Calculated properties

Q: What does Stillinger-Weber (force field) give for Zn6Cd2S7Se (P3m1) (remark: without LO-TO splitting)?
A: The highest phonon wavenumber at q = 0 (without LO–TO splitting) is 459 1/cm.

Task: estimate the DFT (PBE) result for wurtzite ZnO (P63mc) (remark: without LO-TO splitting).
Answer: highest phonon wavenumber at q = 0 (without LO–TO splitting) 511 1/cm
In the lab, it shows a highest zone-centre phonon of 552 cm⁻¹ (the silent B1 mode, at 10 K, by inelastic neutron scattering, on a single crystal).

Q: What does PET-OMat-S (machine-learned potential) give for Co6MoAl (P4/mmm) (remark: without LO-TO splitting)?
A: The highest phonon wavenumber at q = 0 (without LO–TO splitting) is 337 1/cm.

Q: What does SevenNet-0 (machine-learned potential) give for TiSn2ZrO8 (I-4) (remark: without LO-TO splitting)?
A: The highest phonon wavenumber at q = 0 (without LO–TO splitting) is 695 1/cm.

Q: What does MACE-MPA-0 (machine-learned potential) give for ScInN2 (C2/m) (remark: without LO-TO splitting)?
A: The highest phonon wavenumber at q = 0 (without LO–TO splitting) is 555 1/cm.

Q: What does DFT (PBEsol) give for wurtzite indium(III) phosphide (under 1 GPa pressure) (remark: without LO-TO splitting)?
A: The highest phonon wavenumber at q = 0 (without LO–TO splitting) is 335 1/cm.
In experiments on InP (F-43m), the highest zone-centre phonon is 304 cm⁻¹ (at room temperature, by Raman scattering, on a single crystal).

Task: estimate the r²SCAN+rVV10 result for beta-H2NiO2 (under 2 GPa pressure) (remark: without LO-TO splitting).
Answer: highest phonon wavenumber at q = 0 (without LO–TO splitting) 3751 1/cm
In the lab, H2NiO2 (beta, brucite type, P-3m1) at ambient pressure shows a highest zone-centre phonon of 3636 cm⁻¹ (powder, 300 K, FTIR transmission).

Task: estimate the DFT (PBEsol) result for AlGaIn2Se6 (P-6m2) (remark: without LO-TO splitting).
Answer: highest phonon wavenumber at q = 0 (without LO–TO splitting) 353 1/cm

Q: What does DFT (PBE) give for AlInO3 (Cm) (remark: without LO-TO splitting)?
A: The highest phonon wavenumber at q = 0 (without LO–TO splitting) is 746 1/cm.

Task: estimate the PET-OMat-S (machine-learned potential) result for Pd2GeSi (P21/m) (remark: without LO-TO splitting).
Answer: highest phonon wavenumber at q = 0 (without LO–TO splitting) 333 1/cm

Task: estimate the PET-OMat-S (machine-learned potential) result for a sheet of TaSe2 (remark: without LO-TO splitting).
Answer: highest phonon wavenumber at q = 0 (without LO–TO splitting) 249 1/cm

Task: estimate the PBE+D3 result for B2PN (P-4m2) ((001) biaxial strain, ε = -2.4%) (remark: without LO-TO splitting).
Answer: highest phonon wavenumber at q = 0 (without LO–TO splitting) 941 1/cm

Q: What does SevenNet-l3i5 (machine-learned potential) give for Cd4Hg2Se5Te (P3m1) (remark: without LO-TO splitting)?
A: The highest phonon wavenumber at q = 0 (without LO–TO splitting) is 171 1/cm.

Task: estimate the MEAM (force field) result for PtNi5 (P2/m) (remark: without LO-TO splitting).
Answer: highest phonon wavenumber at q = 0 (without LO–TO splitting) 289 1/cm

Task: estimate the MACE-MPA-0 (machine-learned potential) result for Al3As2Sb (Imm2) (under uniaxial strain of +2% in the [010] direction) (remark: without LO-TO splitting).
Answer: highest phonon wavenumber at q = 0 (without LO–TO splitting) 318 1/cm

Task: estimate the PET-MAD-S 1.6 (machine-learned potential) result for rutile stannic oxide (P42/mnm) (remark: without LO-TO splitting).
Answer: highest phonon wavenumber at q = 0 (without LO–TO splitting) 760 1/cm
As measured, it has a highest zone-centre phonon of 773 cm⁻¹ (rutile (cassiterite), Raman).

Task: estimate the MACE-MPA-0 (machine-learned potential) result for MgCd5S3Se3 (P3m1) (remark: without LO-TO splitting).
Answer: highest phonon wavenumber at q = 0 (without LO–TO splitting) 339 1/cm

Task: estimate the DFT (PBEsol) result for a 2D sheet of carbon (uniaxially strained in-plane by +2%, normal to a shortest lattice vector) (remark: doubtful: the k-mesh, or the interpolation on it, may be too coarse; without LO-TO splitting).
Answer: highest phonon wavenumber at q = 0 (without LO–TO splitting) 1546 1/cm

Task: estimate the PET-OMat-S (machine-learned potential) result for GeSc2SeTe3 (Imm2) (remark: without LO-TO splitting).
Answer: highest phonon wavenumber at q = 0 (without LO–TO splitting) 222 1/cm

Task: estimate the PET-OMat-S (machine-learned potential) result for anti-NiAs-type niobium mononitride ((0001) biaxial strain, ε = -1%) (remark: without LO-TO splitting).
Answer: highest phonon wavenumber at q = 0 (without LO–TO splitting) 649 1/cm

Task: estimate the PBE+D3(BJ) result for ZrPCl (P3m1) ((0001) biaxial strain, ε = -1.6%) (remark: without LO-TO splitting).
Answer: highest phonon wavenumber at q = 0 (without LO–TO splitting) 367 1/cm

Q: What does r2SCAN meta-GGA give for Heusler Rh2CuSn (Fm-3m) (+3.6% biaxial strain in the (001) plane) (remark: without LO-TO splitting)?
A: The highest phonon wavenumber at q = 0 (without LO–TO splitting) is 198 1/cm.

Task: estimate the PET-OMat-S (machine-learned potential) result for a 2D sheet of In2TeSe (+0.75% equibiaxial in-plane strain) (remark: without LO-TO splitting).
Answer: highest phonon wavenumber at q = 0 (without LO–TO splitting) 199 1/cm

Q: What does PET-MAD-S 1.6 (machine-learned potential) give for Na2MgZnAs2 (P-4m2) (-2% biaxial strain in the (001) plane) (remark: without LO-TO splitting)?
A: The highest phonon wavenumber at q = 0 (without LO–TO splitting) is 322 1/cm.